Computed values

r2SCAN meta-GGA predicts that Fe$_8$Co$_7$Ni (space group Pm$\bar{3}$m, no. 221) has a net spin moment of 2.4 Bohr magnetons per atom.

r2SCAN+U gives TiNb6V4O14 (space group C2/c) a cell volume per atom of 11 A^3/atom.

r2SCAN+rVV10 gives CsZnBiAs (space group I4/mmm) a net spin moment of 0.0 Bohr magnetons per atom.

r2SCAN meta-GGA gives tetragonal CsN3 (space group I4/mcm) a net spin moment of 0.0 Bohr magnetons per atom.

r2SCAN+rVV10 gives Mo5Ru (space group P-3m1) a cell volume per atom of 15 A^3/atom.

r2SCAN meta-GGA gives MoRe$_2$B$_6$ (space group P6$_3$/mmc, no. 194) a compression modulus of 338 GPa.

Boltzmann equation in r2SCAN+rVV10 gives Tl$_2$BaSnTe$_4$ (space group Pnma, no. 62) a mean relative spectral width of the phonon modes at 300 K from Boltzmann transport theory at the r²SCAN level of 28.39 %.

r2SCAN+rVV10 gives selenium dioxide (space group P2$_1$2$_1$2$_1$, no. 19) a cell volume per atom of 14 A^3/atom. Measurements on SeO2 (P42/mbc) find a volume of 14.65 Å³/atom (173 K, diffraction).

r2SCAN+D4 gives a (103)-oriented CdSb$_2$Se$_2$S$_2$ surface (space group Pnma, no. 62) (remark: may be polar) an E$_{surf}$ of 0.3 J/m2.

Boltzmann equation in PET-OMat, on a structure that the potential relaxed and DFT didn't, with Lu's mass set to 88.9 gives LuV(BO$_3$)$_2$ (space group R$\bar{3}$, no. 148) (temperature: 300, grain: 50, mass of: Lu, mass: 88.9) (remark: without scattering by spins) a MLIP-BTE ⟨κ$_l$⟩ at 300 K with one element assigned a different mass of 10.65 W/m·K, a κ$_L$ along the highest-κ$_L$ direction with one element's mass modified (BTE, MLIP, 300 K) of 10.89 W/m·K, a lattice thermal conductivity along the least conductive direction at 300 K (BTE, machine-learned potential, atomic mass of one element changed) of 10.17 W/m·K, a lattice thermal conductivity anisotropy ratio κ$_{max}$/κ$_{min}$ at 300 K (BTE, machine-learned potential, one element's mass changed) of 1.07, a mean lattice thermal conductivity κ$_l$ at 300 K from Boltzmann transport using an ML potential, with all elements monoisotopic and one assigned a different mass of 10.75 W/m·K and a κ$_{lat}$(300 K) along the a axis from the BTE with MLIP force constants and mass substitution on one element of 10.89 W/m·K.

r2SCAN+rVV10 gives a (001)-oriented Hf$_2$WTe$_2$ surface (space group I4/mmm, no. 139) an E$_{surf}$ of 0.2 J/m2.

linear response in r2SCAN predicts that palladium hydride (space group Pbam, no. 55) has an electron-phonon coupling strength of 0.35.